Simulation summary

Ti2RhSr3O9 in P-3m1, no. 164 / DFT (r2SCAN) / formation energy -2.93 eV atom⁻¹
Sn4AuK3 in Pmmn, no. 59 / DFT (r2SCAN) / ion-clamped dielectric constant 11.9 / lattice contribution to the permittivity ε_latt 4.10 / n 3.45 / optical birefringence 1.578 / reflectance in the transparent region below the gap 0.303 / electronic polarizability α_e 54.4 Å³ per formula unit
RbP4N7 in Pnma / DFT (r2SCAN) / rubidium phonon band centre 96 cm⁻¹ / phosphorus phonon band centre 582 cm⁻¹ / nitrogen phonon band centre 662 cm⁻¹
thortveitite-type Er2Si2O7, at 300 kelvin / DFT (r2SCAN) / phonon frequency at 50% of cumulative κ_lat (grain size 100 nm) 82 cm⁻¹ / phonon frequency at 90% of cumulative κ_lat (grain size 100 nm) 330 cm⁻¹
Al7BN8 in Cm, no. 8 / DFT (r2SCAN) / temperature derivative of the energy gap at 300 K -0.48 meV/K / zero-point motion correction to the bandgap -477 meV / band gap renormalization at 300 K -539 meV / ΔE_g (0 K → 300 K) -62 meV / average ion-clamped dielectric constant 4.30
In2Te5 in I4/m, at 600 K / r²SCAN+rVV10 / lattice heat conductivity 1.2 W/(m K) / isotopically pure κ_ph 1.2 W/(m K) / κ_L at 100 nm grain size 0.87 W/(m K) / lattice thermal diffusivity 0.99 mm²/s / constant-volume volumetric heat capacity ρc_v 1.19 MJ/(m³ K) / anharmonic phonon line width in % of frequency (heat-capacity-weighted average) 4.3
Ca2BaO3 in P-3m1, no. 164 / DFT (r2SCAN) (remark: without LO-TO splitting) / top zone-centre optical mode 490 cm⁻¹
CaSr3O4 in Cmmm, no. 65 / DFT (r2SCAN) / Sr root mean square displacement (1D RMSD) at 298 K 0.074 angstrom / Ca root mean square displacement (1D RMSD) at 298 K 0.083 angstrom / O root mean square displacement (1D RMSD) at 298 K 0.087 angstrom
Bi3O2S3 in I4/mmm, no. 139 / r²SCAN and r²SCAN+rVV10 (remark: has imaginary modes) / highest polar LO phonon frequency 509 cm⁻¹
KSnAs in P63mc / HSE06 with spin–orbit coupling / undoped thermopower at 600 K with ∇T along a -728 uV/K / undoped thermopower at 900 K with ∇T along a -560 uV/K / intrinsic S_cc(600 K) 214 uV/K / intrinsic S_cc(900 K) 240 uV/K
BaNO3Cl in Pnma, no. 62 / DFT (r2SCAN) / vibrational frequency with the highest IR intensity 1338 cm⁻¹ / highest infrared intensity among the vibrational modes 1045 km/mol / sum of IR intensities 2518 km/mol / highest polar LO phonon frequency 1467 cm⁻¹
defect chalcopyrite Al2HgTe4, hole transport / r²SCAN with spin–orbit coupling / (PF/τ)_max (300 K) 7.7 ×10¹⁰ W/(m K² s) / (PF/τ)_max (600 K) 24 ×10¹⁰ W/(m K² s) / (PF/τ)_max (900 K) 39 ×10¹⁰ W/(m K² s)
MnTlAs3S6 in P31c, no. 159 / DFT (r2SCAN) (remark: without LO-TO splitting) / top zone-centre optical mode 392 cm⁻¹
InPO4 in I41/amd, at 300 K / DFT (r2SCAN) / lattice thermal conductivity κ_L in the a direction 7.0 W/(m K) / LTC along the b-axis 7.0 W/(m K) / κ_L,c 9.4 W/(m K)
CaP3 in P-1, no. 2, hole transport / r²SCAN with spin–orbit coupling (remark: The undoped crystal's own electrons and holes change the coefficient by 10 μV/K or more up to 10¹⁹ per cm³ at 300 K, up to 10²⁰ at 600 K and up to 10²⁰ at 900 K, and the second set's often at heavier doping and lower temperature too. Those values, of which some even have their sign reversed, hang on the gap, and on giving electrons and holes the same relaxation time. r2SCAN usually makes a gap too narrow. HSE06 gives these bands a gap of 0.33 eV) / thermopower S with 1e+18 carriers/cm³ at 600 K 8 uV/K / thermopower S with 1e+19 carriers/cm³ at 600 K 63 uV/K / thermopower S with 1e+20 carriers/cm³ at 600 K 154 uV/K / thermopower S with 1e+21 carriers/cm³ at 600 K 56 uV/K
Sn2Eu2O7 in Fd-3m, no. 227 / DFT (r2SCAN) / formation energy -2.55 eV atom⁻¹; vs measured: formation enthalpy = -2889 kJ/mol, or -2.722 eV/atom (drop solution calorimetry with the oxides' enthalpies)